Simulation summary

HSE06@PBE gives cubic GeI<sub>3</sub>Rb (in the CsGeI<sub>3</sub> lattice) a calculated band-gap energy of 0.91 eV. In the lab, unstrained AgAuTe4 (P2/c) shows a volume of 27.81 Å³/atom (diffraction). PET-OMAD-S+D3(BJ) (machine-learned potential) gives sylvanite AgAuTe<sub>4</sub> (uniaxial [010] strain of +0.75%) (remark: doubtful: it relaxed to a cell whose proportions differ from the given one's by over 8%) a volume per atom of 24.4 Å³/atom.